DFT (PBEsol) predicts that Zr2V3Fe (R-3m) has a density of states within about 0.2 eV of the Fermi level of 0.962 states/eV per atom.
SCAN predicts that orthorhombic Nb$_3$Ru$_2$Al$_7$ (Fmmm) has a density of states within about 0.4 eV of the Fermi level of 0.647 states/eV per atom.
PET-MAD-S 1.6 (machine-learned potential) gives orthorhombic SrZnF$_4$ (Cmc2$_1$) a formation energy of -3.43 eV per atom.
DFT-LDA gives WMoO6 (P21/m) a mean electron effective mass of 0.48 electron masses.
DFT (PBEsol) predicts that trigonal MgCdHgSe$_3$ (P3m1) has a volume of 27.7 Å³ per atom.
DFT (PBEsol) predicts that rhombohedral Hg$_2$AsCl (R3m) (remark: doubtful: it includes the strain energy of another functional's geometry) has a formation energy of -0.16 eV per atom.
DFT (PBE) gives rhombohedral BiRuFe$_2$O$_6$ (R3) a lattice constant a of 5.366 Å, a lattice constant c of 14.25 Å, a density of 7.259 g/cm³ and a mean distance to the nearest neighbour of 2.000 Å.
r2SCAN meta-GGA predicts that O3-NaRhO$_2$ has a computed smallest direct gap of 1.874 eV. In experiments on NaRhO2 (R-3m), the band gap is 1.8 eV (298 K, UV-vis diffuse reflectance).
PET-OMat-S (machine-learned potential) gives orthorhombic LiFeNbO$_4$ (Imma) a lowest optical phonon at the zone centre (negative if imaginary) of -134.0 cm⁻¹.
r2SCAN meta-GGA predicts that cubic CaHfO$_3$ (calcium hafnium oxide) (Pm-3m) (with the lattice vectors of CaTiO$_3$) has a mean distance to the nearest neighbour of 2.086 Å and a mean distance from the Hf site to its 6 nearest neighbours of 1.926 Å.
DFT (PBEsol) predicts that thallium indium sulfide-II ([0001], [11-20] shear strain component = +4.5%) (remark: without LO-TO splitting) has a highest zone-center phonon frequency of 271 cm⁻¹.
GFN1-xTB (tight binding) predicts that SiGe (P3m1) has a volume of 23.1 Å³ per atom.